* hexagonal BaLiSb (P$\bar{6}$m2): r2SCAN meta-GGA cell volume per atom 32 Å³ per atom [measured: BaLiSb (P63/mmc): volume = 31.22 Å³/atom (293 K, diffraction)]
* cubic Ti (Fm$\bar{3}$m): r2SCAN meta-GGA cell volume per atom 17 Å³ per atom [measured: Ti (P63/mmc): volume = 17.64 Å³/atom (diffraction)]